Simulation summary

hexagonal Sc₂InGaO₆ (P-6m2) by SevenNet-0 (machine-learned potential) → average volume per atom 12.4 Å3/atom
cubic YAu₂Cd (Fm-3m) by MACE-MPA-0 (machine-learned potential) → average volume per atom 21.5 Å3/atom
cubic LuGa₃ (Pm-3m) by LDA → average volume per atom 17.1 Å3/atom; vs experiment: volume = 18.11 Å³/atom (diffraction)
orthorhombic SnO (Cmc2₁), under an applied pressure of 2 GPa by rev-vdW-DF2 → average volume per atom 16.8 Å3/atom; vs experiment: SnO (Cmc21) at ambient pressure: volume = 19.88 Å³/atom (diffraction)
cotunnite HfO2 (Pnma) by PBE → average volume per atom 10.0 Å3/atom; vs experiment: HfO2 (P21/c): volume = 11.53 Å³/atom (diffraction)
tetragonal Ba₂ZrTiO₆ (P4/mmm), initial structure: P4/mmm by rigid-ion Morse (force field) → average volume per atom 13.9 Å3/atom
rhombohedral Zn₅STe₄ (R3m), (0001) in-plane biaxial strain of -1.2% by Stillinger-Weber (force field) → average volume per atom 26.2 Å3/atom
trigonal ZrSiO₄ (P-3m1) by PET-OMAD-S (machine-learned potential) → average volume per atom 22.5 Å3/atom; vs experiment: ZrSiO4 (I41/amd): volume = 10.91 Å³/atom (diffraction)
hexagonal LaZn₂ (P6/mmm), under an applied pressure of 3 GPa by RPBE → average volume per atom 22.4 Å3/atom; vs experiment: LaZn2 (Imma) at ambient pressure: volume = 23.00 Å³/atom (diffraction)
MgHg2ZnO4 (Pmmm) by PBE → average volume per atom 13.0 Å3/atom
Cu3Ag3Sn2 (P4mm) by r2SCAN → average volume per atom 16.8 Å3/atom
rhombohedral Ga₄NPSb₂ (R3m) by PET-OMat-S (machine-learned potential) → average volume per atom 22.8 Å3/atom
alpha-quartz SiO₂ (P3₂21), under an applied pressure of 6 GPa by rigid-ion Morse (force field) → average volume per atom 11.3 Å3/atom; vs experiment: SiO2 (P3221) at ambient pressure: volume = 12.58 Å³/atom (298 K, diffraction)
tetragonal Hf₃SiO₈ (P-4m2) by PBEsol → average volume per atom 10.4 Å3/atom
cubic Ag₄OS (P-43m) by PBEsol+D3(BJ) → average volume per atom 20.3 Å3/atom
Fe5Ni3 (C2), -4.5% uniaxial strain along [010] by PET-OMat-S (machine-learned potential) → average volume per atom 11.3 Å3/atom
monoclinic HfTiO₄ (C2/m), C2/m atomic arrangement with 25% mixed pairs by PBE → average volume per atom 13.2 Å3/atom
14H-SiC (P3m1), (10-10) in-plane biaxial strain of +1.5% by CHGNet 0.3.0 (machine-learned potential) → average volume per atom 10.6 Å3/atom; vs experiment: unstrained SiC (P3m1): volume = 10.35 Å³/atom (diffraction)
HfVTi2O8 (P422) by PBE → average volume per atom 10.0 Å3/atom
cubic Co₃Mn (Pm-3m) by PBEsol → average volume per atom 10.1 Å3/atom
tetragonal PbTiO₃ (P4mm), (110) in-plane biaxial strain of +3% by PBEsol → average volume per atom 13.2 Å3/atom; vs experiment: unstrained PbTiO3 (P4mm): volume = 12.67 Å³/atom (158 K, diffraction)
trigonal TiNb₃C₂N₂ (P3m1), (0001) in-plane biaxial strain of +1% by PBE → average volume per atom 11.2 Å3/atom
monoclinic Hf₃Zr₂C₄N (Cm), (100) in-plane biaxial strain of -1% by PBEsol → average volume per atom 12.1 Å3/atom
rhombohedral YSc₂Al₂N₅ (R3m) by MACE-MPA-0 (machine-learned potential) → average volume per atom 10.9 Å3/atom
InGaAl2Sb4 (Pmm2) by PBEsol → average volume per atom 30.4 Å3/atom
Ba4Ti3O10 (Cmce), -2.25% uniaxial strain along [010] by PBEsol → average volume per atom 13.5 Å3/atom
MnP-type PtSi by PBEsol → average volume per atom 14.9 Å3/atom; vs experiment: volume = 14.95 Å³/atom (diffraction)
monoclinic LiScBi₂O₇ (C2) by SevenNet-0 (machine-learned potential) → average volume per atom 14.1 Å3/atom
orthorhombic EuZnCl₄ (Pnna) by PBE+U → average volume per atom 26.9 Å3/atom
BaSrHfZrO6 (P2/m), at 2 GPa by RPBE → average volume per atom 14.8 Å3/atom
Co2MnGe (Fm-3m) by SevenNet-l3i5 (machine-learned potential) → average volume per atom 11.8 Å3/atom
orthorhombic Sc₂AlN₃ (Immm) by r2SCAN → average volume per atom 10.4 Å3/atom